Ga4N2PAs (space group R3m, #160) | HSE | formation energy: -0.16 eV/atom
Hf2Nb2CN2 (space group Imm2) | GGA-PBEsol (remark: without LO-TO splitting) | top zone-centre optical mode: 632 cm-1
NiSn (space group P2_13, #198) | AM05 | volume: 15.8 Å³ per atom; vs lab value: NiSn (P63/mmc): volume = 18.18 Å³/atom (diffraction)
NbPtAl2 (space group P4/mmm, #123), [001] axis strained uniaxially by +1.5% | optB88-vdW | density of states within about 0.2 eV of the Fermi energy: 0.460 states/eV per atom | mean Fermi velocity ⟨vF⟩: 4.347 10⁵ m/s | σ (uniaxial, tension positive): 0.703 GPa
AsOF (space group Pna2_1, #33) | r2SCAN+D3(BJ) | frequency of the lowest Γ-point optical mode (negative values denote imaginary frequencies): 52.30 cm-1
Nb2Mo2CN3 (space group Pm, #6) | SevenNet-l3i5 (machine-learned potential) | formation energy: -0.59 eV/atom
SrPb5S6 (space group C2/m, #12) | r2SCAN+SOC | formation energy: -0.88 eV/atom
BaSb2O6 (space group P4/mmm), -1% biaxial strain in the (001) plane | PET-OMAD-S (machine-learned potential) | E_strained − E_unstrained: 2.828 meV per atom | ⟨σ∥⟩ (tension positive): -3.256 GPa
MoGaSb (space group I4mm, #107) | TM | formation energy: -0.22 eV/atom
rock-salt BaTe (space group Fm-3m, #225), under biaxial strain of +3% in the (110) plane | PET-OMat-S (machine-learned potential) | frequency of the lowest Γ-point optical mode (negative values denote imaginary frequencies): 66.16 cm-1 | lattice thermal conductivity at 300 K, averaged over x, y and z: 3.884 W/m-K | directionally averaged lattice thermal conductivity at 300 K without isotope scattering: 3.956 W/m-K
MgPb2SSe2 (space group P3m1, #156) | r²SCAN | hole eff. mass (directional harmonic avg.): 0.233 m_0
MgRuSi2O6 (space group C2/m, #12) | HSE | theoretical band-gap energy: 2.55 eV